Computed values

When Al (Fm-3m) is measured, the volume is 16.41 Å³/atom (diffraction). We ran MEAM (force field) on face-centered cubic Al and found that its volume is 16.5 Å³/atom.